Calculated properties

r2SCAN gives rhombohedral ScTaC2 (scandium tantalum carbide) [R-3m] an average volume per atom of 11.7 Å³/atom.
r2SCAN gives monoclinic Cu15Se8 (copper selenide) [P2_1] an average volume per atom of 16.9 Å³/atom.
r2SCAN predicts that hexagonal HfTiNbSnB5 [P-6m2] has an average volume per atom of 11.2 Å³/atom.
r2SCAN gives hexagonal LaPdGe (lanthanum palladium germanide) [P6_3/mmc] an average volume per atom of 23.2 Å³/atom.
HSE06 predicts that monoclinic La2InAlO6 (lanthanum indium aluminum oxide) [P2_1/c] has an average volume per atom of 12.4 Å³/atom.
r2SCAN gives Ni8GeSi7 [P-1] an average volume per atom of 12.1 Å³/atom.
PBEsol predicts that tetragonal Cr4ZrN5 (chromium zirconium nitride) [I4/m] has an average volume per atom of 9.2 Å³/atom.
r2SCAN gives Zr6In3C4 [P63/mmc] an average volume per atom of 17.3 Å³/atom.
r2SCAN gives tetragonal Ti-Ga compound Ti3Ga [I4/mmm] an average volume per atom of 16.4 Å³/atom. In experiments on Ti3Ga (P63/mmc), the volume is 16.54 Å³/atom (diffraction).
r2SCAN gives enargite-type copper thiophosphate an average volume per atom of 17.1 Å³/atom. When it is measured, the volume is 17.52 Å³/atom (diffraction).
r2SCAN+rVV10 gives monoclinic OsTe16S7O56 [Pm] an average volume per atom of 14.3 Å³/atom.
r2SCAN+U gives cubic cobalt dioxide (CoO2) [Fd-3m] an average volume per atom of 10.2 Å³/atom. As measured, CoO2 (Cm) has a volume of 10.12 Å³/atom (diffraction).